SnSiO4 in P2 (-2% biaxial strain in the (001) plane) was studied in GGA-PBE, where its cell volume per atom equals 15.1 A^3/atom.

Within GGA-PBEsol, BaSrZr$_2$O$_6$ in P4/mmm is found to have a cell volume per atom of 14.4 A^3/atom.

ordered Sn$_{0.5}$Ge$_{0.5}$Te in Cm was studied in MACE-MPA-0 (machine-learned potential), where its cell volume per atom equals 30.9 A^3/atom.

Ge2As2Te5 in P-3m1 (+2.4% biaxial strain in the (0001) plane) was studied in rev-vdW-DF2, where its cell volume per atom equals 28.2 A^3/atom.

Hf2VCN2 in Imm2 (-3% biaxial strain in the (010) plane) was studied in r²SCAN (remark: not the ground state; doubtful), where its cell volume per atom equals 10.5 A^3/atom.

TiMnB in Fmmm was studied in PET-OMat-S (machine-learned potential), where its cell volume per atom equals 10.3 A^3/atom.

Within PET-OMat-S (machine-learned potential), Cr$_3$MoO$_{12}$ in Cmmm is found to have a cell volume per atom of 13.1 A^3/atom.

Within LDA, hexagonal graphite (C) (+2% equibiaxial strain in (0001)) is found to have a cell volume per atom of 9.0 A^3/atom. Experiment gives unstrained C (P63/mmc) a volume of 8.82 Å³/atom (diffraction).